DFT results

DFT (r2SCAN) predicts that an O atom (bonded to 2 In and 1 Zn; 2.56 Å from the defect) at an O vacancy holding one H (charge +1; as H on metal; the missing O was bonded to 1 In, 1 Ga and 1 Zn; nearest metals Ga at 1.6 Å, Zn at 2.1 Å, In at 2.5 Å, Zn at 3.0 Å and In at 3.6 Å) in low-density amorphous InGaZnO$_{4}$ (5.24 g/cm³) (remark: not checked against measurements; a learned potential made the glass; without the cell's charged background, about 0.2 eV higher per unit of positive charge; with the core hole its sign may differ) has an initial-state chemical shift of the O 1s binding energy from its mean in the defect-free film of 0.23 eV and a change in the atom's initial-state O 1s binding energy on introducing the defect of 0.21 eV.

DFT (r2SCAN) gives an In atom (with a share of the trapped electrons; neighbours O at 2.08, 2.20 and 2.32 Å; nearest metal Zn at 2.61 Å; 1.65 Å from the defect) at an O vacancy (charge 0; the missing O was bonded to 2 In and 2 Zn; nearest metals Zn at 1.6 Å, In at 1.7 Å, In at 2.4 Å, Zn at 2.4 Å and Zn at 3.7 Å) in amorphous mixed oxide of indium, gallium and zinc in the atomic proportions 2:1:3 (remark: such values missed their lab check, which had only other elements; a learned potential made the glass) a ¹¹⁵In quadrupolar coupling constant C_Q of -446 MHz and an asymmetry η$_{Q}$ of the quadrupole coupling tensor of 0.27.

DFT (PBEsol) gives Co (space group Fm$\bar{3}$m, No. 225) an average volume per atom of 10.4 Å^3/atom. As measured, it has a volume of 11.17 Å³/atom (diffraction).

PBEsol on HSE06 geometries gives the model's 10 O atoms bonded to four Zn in the amorphous InGaZn4O7 in a stack of amorphous Al$_{2}$O$_{3}$ film on amorphous InGaZn$_{4}$O$_{7}$ (remark: atoms' shifts narrowly missed their lab check; one small model of the interface) a mean initial-state O 1s core-level shift (CLS), referenced to the average BE inside the a-InGaZn$_{4}$O$_{7}$ of 0.06 eV, a minimum initial-state O 1s core-level shift relative to the mean line inside the amorphous InGaZn$_{4}$O$_{7}$ of -0.66 eV and an upper end of the range of initial-state O 1s binding-energy shifts from the average line inside the a-InGaZn$_{4}$O$_{7}$ of 0.86 eV.

r2SCAN-D4/SMD//B3LYP-D4 with no outer waters predicts that the one-electron reduction of [Co(OH)$_{2}$(H$_{2}$O)$_{4}$]⁺ to [Co(OH)(H$_{2}$O)$_{5}$]⁺ with uptake of one H⁺ in water (remark: the same calculation in ωB97M-V/SMD missed its lab check; the method's mean absolute error on like measurements is 0.26 V) has a standard electrode potential vs SHE of 1.15 V.

ωB97M(2)//PBE0-D3(BJ) gives the gas-phase reaction PMe2(NiPr2) → PMe2 + NiPr2 (remark: not checked against measurements) a reaction enthalpy for bond cleavage at 298 K of 293.3 kJ/mol.

rev-vdW-DF2 gives an adsorbed layer of NH$_{2}$ on Si-terminated TaSi$_{2}$(10$\bar{1}$2) (simulation cell of 1.53 nm² in the surface plane) a Φ at 0.7 adsorbates per nm² of 4.51 eV, an average Bader charge per adsorbate at a coverage of 0.7 nm⁻² of -0.70 e, a Φ at 2.0 adsorbates per nm² of 3.72 eV, an average Bader charge per adsorbate at a coverage of 2.0 nm⁻² of -0.72 e, a Φ at 3.9 adsorbates per nm² of 2.95 eV and an average Bader charge per adsorbate at a coverage of 3.9 nm⁻² of -0.74 e.

r2SCAN on HSE06 geometries predicts that a carbon–carbon defect pair (CSi–CN) in β-Si$_{3}$N$_{4}$ (charge 0, spin 1/2, on the N site with 3 Si at a mean 1.73 Å, about Cs symmetry, nucleus: Si with 3 N at 1.73 to 1.75 Å and 1 C at 1.86 Å, 1.86 Å from the atom with the most spin) (remark: the isotropic part lacks core polarization) has a Fermi-contact hyperfine coupling a for silicon-29 of 43.2 MHz and an anisotropic HF interaction constant b for ²⁹Si (defined by A∥ = a + 2b) of -1.52 MHz.